Formula, Symmetry, Case, Functional, Remark, Result, measured
Ge₂SSe, No. 166, -, PET-MAD-S 1.6 (machine-learned potential), without LO-TO splitting, top optical phonon 186 cm⁻¹, -
K₂PbGeO₄, No. 5, -, LAK, -, energy of formation -1.80 eV per atom, -
In₃GaN₄, No. 156, "+3.6% biaxial strain in (10-10), no Poisson relaxation", vdW-DF-cx, -, "energy relative to the unstrained cell 33.06 meV/atom; mean in-plane stress, positive in tension 9.104 GPa", -
Hg₅Zn₃S₄Se₄, No. 8, -, DFT-LDA, -, calculated band gap 0.00 eV, -
HfZrS₄, -, "nanosheet, uniaxial Δa/a0 = +2.4% at fixed transverse dimensions, with a the shortest lattice vector", HSE06@PBE, -, calculated band gap 2.12 eV, -
Ag₂CuSn, No. 6, -, DFT-LDA, -, calculated band gap 0.00 eV, -
In₃Ga₂AlN₆, No. 156, shear strain of +1.5% between the [11-20] and [1-100] directions, GFN1-xTB (tight binding), -, energy relative to the unstrained cell 0.390 meV/atom; shear stress 0.563 GPa, -
CeAgCuGe2, I-4m2, -1% biaxial strain in the (001) plane, GGA-PBEsol, -, net moment 0.15 μB per atom, -
La₂Ag₃Cu₃Al₄, No. 38, -, vdW-DF-C09, -, density of states within about 0.4 eV of the Fermi level 0.441 states/eV per atom, -
rocksalt boron nitride, -, -, rev-vdW-DF2, -, calculated band gap 1.22 eV, "BN (hexagonal (α-BN), P63/mmc): band gap = 6.0 eV (approximate)"
CaH₂GeO₄, No. 122, -, r²SCAN, -, volume 10.2 Å³ per atom, -
zinc metatitanate, No. 33, biaxially strained by +3% in the (001) plane, GGA-PBE, without LO-TO splitting, top optical phonon 748 cm⁻¹, -
InScN2, P3m1, at 9 GPa, GGA-PBEsol, -, lowest optical phonon at the zone centre (negative if imaginary) 166.9 cm⁻¹, -
AlB₃N₄, No. 6, -, GW (G0W0@PBE), -, calculated smallest direct gap 4.772 eV, -
HfZrO4, Pc, -2% uniaxial strain along [010], GGA-PBE, -, longest distance from Zr to its first shell of neighbours 2.290 Å, -
TiSiC2, P3m1, +2.4% biaxial strain in the (0001) plane, GGA-PBE, -, static permittivity 19.3, -
VSnSe4, -, "sheet, -1% uniaxial strain in its plane, at right angles to a shortest lattice vector", PET-OMat-S (machine-learned potential), -, "energy relative to the unstrained cell 0.611 meV/atom; uniaxial stress, positive in tension -0.502 N/m", -
Ga₄SbAs₃, No. 215, -, MS2, -, calculated band gap 0.38 eV, "GaAs0.75Sb0.25 (alloy, F-43m): band gap = 1.08 eV (film, 300 K, photoemission)"
NbW4MoC6, P-6m2, -1% biaxial strain in the (0001) plane, GGA-PBEsol, -, volume 10.3 Å³ per atom, -
In₂Ga₂P₃As, No. 160, biaxially strained by +1.5% in the (0001) plane, PET-OMat-S+D3(BJ) (machine-learned potential), -, "energy relative to the unstrained cell 4.284 meV/atom; mean in-plane stress, positive in tension 1.949 GPa", -
WMoS₄, No. 187, biaxially strained by +1.5% in the (0001) plane, DFT-LDA, -, hole mass (harmonic mean over directions) 0.615 m_e, -
Sn₅MgO₆, No. 99, -, PBE0@PBE, -, calculated smallest direct gap 2.651 eV, -
WSiC₂, No. 160, uniaxially strained by +2.25% along [0001], GGA-PBEsol, -, density of states within about 0.2 eV of the Fermi level 0.404 states/eV per atom; mean Fermi velocity 3.409 10⁵ m/s, -
Ta3CN2, Amm2, -2.4% biaxial strain in the (001) plane, RPBE, -, density of states within about 0.2 eV of the Fermi level 0.207 states/eV per atom, -
YSc₂InN₄, No. 119, biaxially strained by -1% in the (001) plane, MACE-MPA-0+D3(BJ) (machine-learned potential), -, "energy relative to the unstrained cell 3.073 meV/atom; mean in-plane stress, positive in tension -4.052 GPa", -
Sn₂Ge₂SSe₃, No. 6, -, rev-vdW-DF2, -, lattice constant a 4.367 Å; lattice constant b 4.015 Å; lattice constant c 11.37 Å; density 5.428 g/cm³; mean distance to the nearest neighbour 2.606 Å; β of the conventional cell 90.98 °, -
AlB2-type yttrium diboride, -, -, r²SCAN, -, lattice constant a 3.301 Å; lattice constant c 3.862 Å; density 5.036 g/cm³; mean distance to the nearest neighbour 2.175 Å, "a = 3.304, c = 3.846 Å (diffraction), density = 5.05 g/cm³ (AlB2 type, calculated from lattice parameters)"
GeSnCl₄, No. 12, -, rev-vdW-DF2, -, energy of formation -1.02 eV per atom, -
Tl₂IBr, No. 123, -, GGA-PBEsol, -, hole mass (harmonic mean over directions) 0.285 m_e; shear modulus (Hill average) 7.31 GPa; Young's modulus (Hill average) 19.46 GPa; elastic constant C11 29.45 GPa; elastic constant C12 23.30 GPa, -
RbNbN₂, No. 166, -, PET-OMat-S (machine-learned potential), -, volume 15.0 Å³ per atom, -
Ga₃AlO₆, No. 146, -, GGA-PBEsol, without LO-TO splitting, top optical phonon 687 cm⁻¹, -
Rb2Cs2PBr, R-3m, on the lattice of Rb2Cs2PCl, PET-MAD-S 1.6 (machine-learned potential), -, bulk modulus 13 GPa, -